Crystal & Symmetry & Case & Functional & Remark & Highest phonon wavenumber at q = 0 (without LO–TO splitting) [cm^-1] & lab value \\
\hline
Li2TlI3 & No. 115 & at 4 GPa & PBEsol & without LO-TO splitting & 434 & - \\
Zr3PtCu2Zn3 & No. 189 & - & r2SCAN & doubtful: it relaxed to a cell whose proportions differ from the given one's by over 8%; without LO-TO splitting & 214 & - \\
Cu3C & P6322 & - & vdW-DF-C09 & without LO-TO splitting & 634 & - \\
Zr3TaC & No. 221 & on the lattice of Ti3TaC & LDA+SOC & without LO-TO splitting & 749 & - \\
Li2BaBiP & No. 107 & - & PET-MAD-S 1.6 (machine-learned potential) & without LO-TO splitting & 354 & - \\
TiVSi & P4/nmm & -2% uniaxial strain along [100] & r2SCAN & without LO-TO splitting & 413 & - \\
Mg2STe & No. 156 & +2.25% biaxial strain in the (0001) plane & PBEsol & without LO-TO splitting & 338 & - \\
PbZn3SSe3 & Cm & - & PET-OMat-S (machine-learned potential) & without LO-TO splitting & 305 & - \\
Zr4PdAu & No. 123 & - & PBEsol & without LO-TO splitting & 224 & - \\
Cu2InGaSe2Te2 & No. 5 & - & PET-OMat-S (machine-learned potential) & without LO-TO splitting & 199 & - \\
V3PdN & No. 221 & - & r2SCAN & without LO-TO splitting & 715 & - \\
LaYInZn & No. 216 & - & MACE-MPA-0 (machine-learned potential) & without LO-TO splitting & 122 & - \\
V6Mo3MnCr2 & No. 65 & - & PET-OMat-S (machine-learned potential) & without LO-TO splitting & 315 & - \\
InGa3AlN5 & No. 44 & - & PBEsol & without LO-TO splitting & 729 & - \\
Al4NAs2Sb & No. 82 & - & SevenNet-l3i5+D3(BJ) (machine-learned potential) & without LO-TO splitting & 584 & - \\
NaIn2GaI4 & No. 10 & - & PET-MAD-S 1.6 (machine-learned potential) & without LO-TO splitting & 125 & - \\
CsCl-type FeSi & - & +1% biaxial strain in the (111) plane & HSE06 & without LO-TO splitting & 354 & unstrained FeSi (cubic B20, P213): highest zone-centre phonon = 454 cm⁻¹ (single crystal, 4 K, far-infrared reflectivity) \\
CdZn3O4 & No. 160 & -2.4% biaxial strain in the (11-20) plane & SevenNet-l3i5 (machine-learned potential) & without LO-TO splitting & 562 & - \\
Al3Co2 & No. 164 & - & PBEsol & without LO-TO splitting & 391 & - \\
AlTaGe & No. 129 & - & PBEsol & without LO-TO splitting & 357 & - \\
Zr2SSeTe2 & No. 156 & -3% biaxial strain in the (0001) plane, other dimensions held & r²SCAN+rVV10 & without LO-TO splitting & 312 & - \\
Cu3Sn & No. 194 & +2% biaxial strain in the (0001) plane & HSE06 & without LO-TO splitting & 203 & - \\
Rb2SeBr4I2 & No. 12 & - & r2SCAN & without LO-TO splitting & 206 & - \\
Ga5PSb4 & I-4 & - & r2SCAN & without LO-TO splitting & 335 & - \\
TiAu2 & No. 139 & - & HISS & without LO-TO splitting & 219 & - \\
alpha-ThSi2-type LaSi2 & I41/amd & - & HSE06 & without LO-TO splitting & 452 & - \\
NiGe3Se2Te2 & No. 8 & on the lattice of SnGe3Se2Te2 & PBEsol & without LO-TO splitting & 214 & - \\
CdSn4Te5 & No. 79 & - & PBEsol & without LO-TO splitting & 111 & - \\
AlNi2Cu3 & P6/mmm & - & HSE06 & without LO-TO splitting & 396 & - \\
GaAlB2P4 & No. 6 & -2.4% biaxial strain in the (100) plane & r2SCAN & without LO-TO splitting & 753 & - \\
epsilon1-Cu3Ge & - & +1.5% biaxial strain in the (001) plane & r2SCAN & without LO-TO splitting & 226 & - \\
HfZr2Cu & P4/mmm & +1.6% biaxial strain in the (001) plane & HSE06 & without LO-TO splitting & 168 & - \\